WRuIrCo (Pmmm), +1.5% uniaxial strain along [100] | DFT (PBEsol) | density of states within about 0.2 eV of the Fermi level 0.536 states/eV per atom | mean Fermi velocity 4.654 10⁵ m/s | energy relative to the unstrained cell 3.294 meV/atom | uniaxial stress, positive in tension 5.342 GPa
GaCr₃P (#221) | DFT-LDA | density of states within about 0.2 eV of the Fermi level 0.844 states/eV per atom | spin polarisation near the Fermi level -14.51 % | shear modulus (Hill average) 49.87 GPa | Young's modulus (Hill average) 131.1 GPa | elastic constant C11 333.8 GPa | elastic constant C12 9.07 GPa
Ni₂NCl (#5), on the lattice of Cu2NCl | DFT (PBEsol) | mean distance to the nearest neighbour 2.000 Å | mean distance from the Ni site to its 2 nearest neighbours 1.830 Å
InI, 2D form, +0.5% uniaxial strain in its plane, at right angles to a shortest lattice vector | PET-OMAD-S (machine-learned potential) (remark: without LO-TO splitting) | top optical phonon 101 cm-1
Pb₂TeS (#166) | DFT (PBE) | volume 30.9 Å³/atom
Nb₃HfN₄ (#221) | r2SCAN meta-GGA | volume 10.9 Å³/atom
cubic double perovskite NbYBa₂O₆, +0.5% biaxial strain in the (111) plane | DFT (PBE) | energy relative to the unstrained cell 0.537 meV/atom | mean in-plane stress, positive in tension 1.163 GPa
Ga₈TeSe₇ (#156), -2.4% biaxial strain in the (0001) plane | PET-OMat-S+D3(BJ) (machine-learned potential) | volume 24.3 Å³/atom
Ni₃PtSi₄ (#6), +1% biaxial strain in the (001) plane | DFT (PBEsol) | longest distance from Ni to its first shell of neighbours 2.756 Å | strain normal to the (001) plane -0.987 %
La3YO6 (Pm), -1.5% biaxial strain in the (001) plane, other dimensions held | BLYP | computed smallest direct gap 3.981 eV
rhombohedral TiBaO₃ (#160) | GW (G0W0@PBE) | computed smallest direct gap 4.205 eV; vs measured: TiBaO3 (tetragonal, P4mm): smallest direct gap 3.13 eV (single crystal, 298 K, from k^2 extrapolation, optical absorption edge)
CrMo₂Hf₃N₆ (#156), -1% uniaxial strain along [11-20] | DFT (PBEsol) (remark: not the ground state) | mean transverse strain 0.209 %
Al₂PbCuS₅ (#156) | DFT-LDA (remark: doubtful: it includes the strain energy of another functional's geometry) | energy of formation -0.74 eV/atom
W₂ReS₃Se₃, 2D form | r2SCAN meta-GGA (remark: doubtful) | work function 4.22 eV
VY₂P₂O₂ (#187), at 2.5 GPa | DFT (PBE) | volume 17.2 Å³/atom
Zr₂SrBaO₆ (#123), +6.75% shear strain between [100] and [001] | GLLB-SC | computed smallest direct gap 6.096 eV
Al₃GaIn₄N₈ (#156) | r2SCAN meta-GGA | lattice constant a 3.326 Å | lattice constant c 21.84 Å | density 5.728 g/cm³ | mean distance to the nearest neighbour 1.972 Å
GaScSi₂O₇ (#5) | DFT (PBEsol) | volume 10.9 Å³/atom
alpha-cristobalite SiO₂ (#96) | DFT (PBEsol) | static permittivity 4.0; vs measured: static permittivity 3.81 (cristobalite, ceramic, microwave frequency)
BSbO₄ (#82) | GW (G0W0@PBE) | computed band gap 4.93 eV
Mo₄S₅Se₃ (#6), Pm order with 25% unlike pairs | GW (G0W0@PBEsol) | computed band gap 0.96 eV
cubic Laves phase Pd₂Sr (#227) | DFT (PBEsol) | volume 19.6 Å³/atom; vs measured: volume 19.97 Å³/atom (diffraction)
TiHfSr₂O₆ (#38) | DFT (PBEsol) | mean electron mass 2.27 m_e
SnWTe₄ (#187) | DFT-LDA | density of states within about 0.2 eV of the Fermi level 0.370 states/eV per atom
In₆P₅As (#8) | GFN1-xTB (tight binding) | volume 27.8 Å³/atom
V₂SiGe (#47) | DFT (PBE) (remark: doubtful) | mean Fermi velocity 4.000 10⁵ m/s
Ba2TiSnO6 (Pmm2), -1.5% biaxial strain in the (001) plane | DFT (PBE) | longest distance from Ti to its first shell of neighbours 2.028 Å | strain normal to the (001) plane 1.437 %
PbAl2S4 (Cccm), -1% biaxial strain in the (001) plane | DFT-LDA | mean electron mass 0.48 m_e
Ba₂LiNaP₂ (#189) | PET-OMat-S (machine-learned potential) (remark: without LO-TO splitting) | top optical phonon 316 cm-1
CdKSb (#129), +3% biaxial strain in the (001) plane, other dimensions held | DFT (PBEsol) | mean in-plane stress, positive in tension 1.647 GPa
Mo2SSe2Te (P3m1), -0.8% biaxial strain in the (0001) plane | PBE+D3(BJ) | lowest optical phonon at the zone centre (negative if imaginary) 31.71 cm⁻¹
NaSb (#123) | revPBE | mean Fermi velocity 10.12 10⁵ m/s